Calculated properties

With DFT (r2SCAN), we obtain for the (010) surface of NiAgIn$_2$ (Imm2) (8.6-Å-thick slab) (remark: doubtful: the cells may differ in a second way, such as a distortion that only some of them made, so their differences needn't come from the stated change) a surface energy γ of 0.94 J/m2.
With DFT (LDA), we obtain for a sheet of W2N3 (P63/mmc) (3 layers) a D(E) averaged from about 0.2 eV below to about 0.2 eV above E$_F$ of 0.422 states/eV per atom.
With hybrid DFT (HSE06), we obtain for the (11$\bar{2}$0) surface of Sc$_6$TaO$_{12}$ (R$\bar{3}$) (9.2-Å-thick slab) a calculated direct gap E$_g$,dir of 4.829 eV.
Calculations on the (10$\bar{1}$0) surface of Ti$_2$Cu$_3$Al (P6$_3$/mmc) (4.3-Å-thick slab) with MACE-MPA-0 (machine-learned potential) yield a surface energy γ of 1.61 J/m2.
With DFT (r2SCAN), we obtain for the (11-20) surface of B4PAsSb2 (R3m) (5.2 Å film) a mean NN distance of 2.023 Å, a vertical distance between the film's topmost and bottommost nuclei of 4.265 Å and a minimum atomic pair distance r$_{min}$ of 1.810 Å.
With r2SCAN+D3(BJ), we obtain for the (10$\bar{1}$0) surface of InTeS$_2$ (R$\bar{3}$m) (10.9-Å-thick slab) a calculated electronic band gap of 0.00 eV.
Calculations on a neutral Cl vacancy (4-fold site) in KGeCl3 (P-1) (30-atom cell) with hybrid DFT (HSE06) yield a calculated largest energy gap near the Fermi level of 1.887 eV, a calculated ε(lowest unoccupied) − ε(highest occupied) of 1.531 eV, a total spin moment per cell of 1 μ_B and a maximum local spin moment of 0.222 μ_B.
With DFT (LDA), we obtain for the (100) surface of CaPdGa$_2$Ge (I4mm) (8.2-Å-thick slab) an electron work function of 3.89 eV.
Calculations on the I$_\text{Te}$ defect (site 2 of 3) in Mo$_4$S$_2$Se$_3$Te$_3$ (P1) (sublattice concentration 1/6) with rVV10 (remark: doubtful: it relaxed to a cell whose proportions differ from the given one's by over 8%) yield a calculated largest energy gap near the Fermi level of 0.547 eV and a calculated ε(lowest unoccupied) − ε(highest occupied) of 0.000 eV.
With DFT (LDA), we obtain for the Cl$_\text{S}$ defect in Mg$_3$CdS$_4$ (P$\bar{4}$3m) (sublattice concentration 1/16) an energy of substitution of 0.97 eV.
With DFT (PBEsol), we obtain for the (10$\bar{1}$0) surface of La$_3$AuAl$_3$Si$_2$ (P$\bar{6}$2m) (18.7-Å-thick slab) an electron work function of 2.46 eV.
As measured, Co0.25Pt0.75 (Pm-3m) has a saturation moment per atom of 0.7 μB. Calculations on CoPt$_3$ (I4/mmm) with DFT (r2SCAN) yield a net magnetization of 0.77 μB per atom.
With BEEF-vdW, we obtain for Ti$_6$N$_5$ (C2/m) a D(E) averaged from about 0.4 eV below to about 0.4 eV above E$_F$ of 0.431 states/eV per atom.
Calculations on BaPtAuAs2 (P4/nmm) with DFT (r2SCAN) yield a D(E) averaged from about 0.4 eV below to about 0.4 eV above E$_F$ of 0.306 states/eV per atom.
Calculations on the (10-10) surface of GaAl2P3 (P31m) (5.8 Å film) with HSEsol yield a calculated electronic band gap of 1.91 eV.
Calculations on the (101) surface of AgCu$_5$Zn$_4$ (P4/mmm) (11.4-Å-thick slab) with DFT (r2SCAN) yield a surface energy γ of 1.53 J/m2.
With DFT (PBEsol), we obtain for CoNiAu$_2$Sn$_8$ (I4/mmm) (remark: doubtful) a formation energy referenced to the P4/mmm phases of NiAuSn$_4$ and CoAuSn$_4$ of -1.275 meV atom⁻¹.
Calculations on the Lu$_\text{Sc}$ defect (site 1 of 3) in MgSc$_5$ (P$\bar{6}$m2) (sublattice concentration 1/20) with DFT (PBEsol) yield an energy of substitution of 0.07 eV.
With HSEsol, we obtain for the neutral V$_\text{Ag}$ defect (site 3 of 3) in Mg$_6$Ag$_5$Sn (C2/m) (24-atom host supercell) a D(E) averaged from about 0.4 eV below to about 0.4 eV above E$_F$ of 0.256 states/eV per atom.
Calculations on ScIn$_2$Al$_3$N$_6$ (Cm) with DFT (r2SCAN) yield a unit-cell edge length a of 12.24 Å, a unit-cell edge length b of 3.292 Å and a cell parameter along the c axis of 7.754 Å.
With hybrid DFT (HSE06), we obtain for the neutral V$_\text{Te}$ defect in Ni$_5$InTe (P4/mmm) (28-atom host supercell, chemical potentials taken from the elemental phases) (remark: doubtful: it includes the strain energy of another functional's geometry) an energy of formation of 3.73 eV.
With DFT (LDA), we obtain for a two-dimensional (2D) nanosheet of Mo$_2$SeTe$_3$ (Cm) (N = 3 layers) (remark: doubtful) an electron affinity (EA) of 4.69 eV.
Calculations on the (100) surface of BaCuSi (P4/nmm) (8.3-Å-thick slab) with DFT (r2SCAN) (remark: doubtful) yield a D(E) averaged from about 0.2 eV below to about 0.2 eV above E$_F$ of 0.372 states/eV per atom.
Calculations on Dy substituting for Lu in fergusonite LuNbO4 (C2/c) (25% Dy) with DSH (remark: doubtful) yield a calculated largest energy gap near the Fermi level of 6.207 eV.